{"formula": "rock salt ScN", "sg": "#225", "case": "at a pressure of 6 GPa", "xc": "DFT-PBEsol", "remark": "without LO-TO splitting", "highest zone-center phonon [cm-1]": 330, "observed": "ScN (Fm-3m): highest zone-centre phonon = 340.7 cm⁻¹ (film, spectroscopic ellipsometry)"}
{"formula": "LaB₆", "sg": "#221", "case": "-2.4% (001) biaxial strain", "xc": "DFT (r2SCAN)", "resistivity from phonons at 300 K (in the basal plane) [μΩ cm]": 5.841, "resistivity from phonons at 300 K (along c) [μΩ cm]": 5.838, "electron-phonon coupling constant λ": 0.209, "electrons' mean free path at 300 K [nm]": 28.45, "observed": "unstrained LaB6 (CaB6 type, Pm-3m): resistivity = 15 μΩ cm; unstrained LaB6 (Pm-3m): electron–phonon coupling constant = 0.33 (by McMillan's formula, from superconducting transition temperature); unstrained LaB6 (simple cubic, CsCl-type, Pm-3m): resistivity = 15 μΩ cm (293 K)"}
{"formula": "Ba", "sg": "Fm-3m", "xc": "DFT (r2SCAN)", "calculated band gap [eV]": 0.0, "observed": "Ba (bcc, Im-3m): band gap = 0 eV (a metal, no gap)"}
{"formula": "rock salt SnSe", "sg": "#225", "xc": "DFT-PBEsol", "volume [Å³/atom]": 26, "observed": "volume = 27.27 Å³/atom (diffraction)"}
{"formula": "GaBSb2", "sg": "P-4m2", "xc": "PET-OMAD-S (machine-learned potential)", "volume [Å³/atom]": 23}
{"formula": "3C-GaP", "xc": "LDA+SOC", "electron effective mass [m_e]": 0.30, "observed": "electron mass = 0.35 m_e (zincblende, X minimum)"}
{"formula": "ZrNbC2", "sg": "P4/nmm", "case": "2 + 2 superlattice", "xc": "DFT-PBEsol", "volume [Å³/atom]": 12}
{"formula": "TaW2N3", "sg": "P-62m", "xc": "MACE-MPA-0 (machine-learned potential)", "bulk modulus [GPa]": 462}
{"formula": "cubic BaCl₂", "sg": "#225", "xc": "DFT-PBEsol", "Poisson's ratio (Hill average)": 0.330, "longitudinal speed of sound in a polycrystal [km/s]": 3.740, "transverse speed of sound in a polycrystal [km/s]": 1.885, "elastic Debye temperature [K]": 198.9}
{"formula": "NaNCS", "sg": "R3m", "xc": "DFT-PBEsol", "remark": "doubtful: the cell is unstable against strain in DFT", "elastic constant C11 [GPa]": 20.12, "elastic constant C12 [GPa]": 13.46, "elastic constant C13 [GPa]": 15.85, "elastic constant C33 [GPa]": 59.72, "elastic constant C44 [GPa]": -4.29}
{"formula": "TiNb₂N₃", "sg": "#187", "case": "with the lattice vectors of TiW₂N₃", "xc": "DFT-PBEsol", "density of states within about 0.2 eV of the Fermi level [states/eV per atom]": 0.373, "Drude plasma energy (mean over directions) [eV]": 2.852, "Drude plasma energy (in the basal plane) [eV]": 3.340, "Drude plasma energy (along c) [eV]": 1.448, "resistivity times mean free path, ρλ (mean over directions) [10⁻¹⁶ Ω m²]": 19.70, "resistivity times mean free path, ρλ (in the basal plane) [10⁻¹⁶ Ω m²]": 14.16}
{"formula": "rutile OsO₂", "xc": "DFT-PBEsol", "remark": "doubtful", "formation energy [eV/atom]": -1.0, "observed": "formation enthalpy = -295.8 kJ/mol (298.15 K, solid-electrolyte emf with DSC heat capacity)"}